First-principles data

| Compound | Space group | Theory | Remark | Computed electronic band gap [eV] | measured |
|---|---|---|---|---|---|
| Cs4 Na5 Sb3 | P4̄3m | HSE06 | - | 0.34 | - |
| KFeF₄ (potassium tetrafluoroferrate(III)) | P2₁/c | HSE06 | - | 4.86 | - |
| Hg3 Na5 | P6₃/mcm | PBE | - | 0.00 | - |
| Rb2MnTaS4 | P4222 | r2SCAN+rVV10 | - | 0.06 | - |
| Cl3 Hf1 N3 Ti2 | Pmmn | HSE06 | - | 1.97 | - |
| TiO₂ (titania) | Cmce | r2SCANh | - | 4.00 | TiO2 (anatase, I41/amd): band gap 3.3 eV (powder, UV-vis diffuse reflectance) |
| BaTe2 | I4/mcm | DD-r2SCANH with spin-orbit coupling | - | 1.32 | - |
| Cl1 S1 Ti1 | Pmmn | r2SCAN+rVV10 | - | 0.00 | - |
| KNH₂ (potassamide) | P2₁/m | HSE06 | - | 3.58 | - |
| Cl1 I3 K2 Pd1 | Amm2 | HSE06 | - | 1.56 | - |
| Tl2YBiSe4 | C2/c | HSE06 | - | 1.29 | - |
| Bi1 Cs1 F7 Lu1 | Cmcm | DD-r2SCANH with spin-orbit coupling | - | 8.05 | - |
| O3 Ra1 Ti1 | P4mm | r2SCANh | - | 3.08 | - |
| Na2Sr2OTe2 | I4/mmm | r2SCAN+rVV10 | - | 2.28 | - |
| K2 P2 Pt1 | Cmcm | r2SCAN+rVV10 | - | 0.62 | - |
| F4 Lu2 S1 | R3̄m | G0W0 with spin-orbit coupling | - | 6.14 | - |
| AgI7Br2 | C2 | HSE06 | - | 1.56 | - |
| CaCl2-type calcium dibromide | Pnnm | HSE06 | - | 5.93 | - |
| Cs2NaTmO3 | C2/m | HSE06 | 4f levels left out | 4.12 | - |
| NbRu3B | Pm-3m | r2SCAN | - | 0.00 | - |
| K3AuSe2 | R-3c | r2SCAN | - | 2.53 | - |
| Al2 K1 O4 Tl1 | R3 | r2SCAN | - | 4.46 | - |
| Al1 Li1 O3 V1 | C2 | r2SCAN | - | 2.76 | - |
| Al1 Na1 S2 | I4̄2d | HSE06 | - | 4.79 | - |